YLuSe₂F₂ [R-3m, no. 166], +1.6% (0001) biaxial strain, out-of-plane dimension fixed; DFT (PBEsol); hole effective mass (harmonic mean over directions) 0.421 m₀; energy difference ΔE with respect to the unstrained lattice 5.335 meV per atom; average in-plane stress (σ_xx + σ_yy)/2 (tensile > 0) 2.669 GPa
HT-LiCoO₂; PET-MAD-S 1.6 (machine-learned potential); volume per atom 8 Å3/atom [expt.: volume 8.06 Å³/atom (diffraction)]
Mo₂NbN₃ [P-6, no. 174]; DFT (PBEsol); density of states within about 0.2 eV of the Fermi energy 0.781 states/eV per atom
SnO₂ [P6₂22, no. 180]; DFT (PBE); calculated band gap 1.7 eV [expt.: SnO2 (phase not stated): band gap 3.6 eV (bulk, approximate)]
CeFeIrP₂ [I-4m2, no. 119]; DFT (PBE); volume per atom 16 Å3/atom
CrMoN₂ [P-3m1, no. 164]; DFT (PBEsol); a-axis length 2.766 angstrom; c lattice constant 5.354 angstrom; density ρ 8.238 g/cm³; nearest-neighbor distance averaged over all atoms 2.053 angstrom; minimum first-shell distance around N 2.021 angstrom; longest N–neighbour distance in the first coordination sphere 2.149 angstrom
BaSr₂Nb₃O₉ [P4/mmm, no. 123]; SevenNet-0 (machine-learned potential) (remark: without LO-TO splitting); ω_max(Γ) 597 1/cm
Pb₂BiTaO₆ [P4/mmm, no. 123], at 3 GPa; DFT (PBE); volume per atom 15 Å3/atom
AsTaF8 [Cmmm], on the lattice of SbTaF8; DFT (PBE); m_e* 2.19 m₀
CsTiBr₃ [P6₃/mmc, no. 194], +3% (0001) biaxial strain, out-of-plane dimension fixed; DFT (PBEsol); density of states within about 0.2 eV of the Fermi energy 0.553 states/eV per atom; spin polarization near the Fermi level 78.42 %; energy difference ΔE with respect to the unstrained lattice 4.805 meV per atom; average in-plane stress (σ_xx + σ_yy)/2 (tensile > 0) 0.870 GPa
SnSi₄Ge₅ [I-4m2, no. 119]; GFN1-xTB (tight binding); calculated smallest direct gap 0.265 eV
MgZnO₂ [P-3m1, no. 164], ε = +2.4% along [11-20], all other strain components zero; DFT (r2SCAN); lowest zone-center optical phonon frequency (negative if imaginary) 78.11 1/cm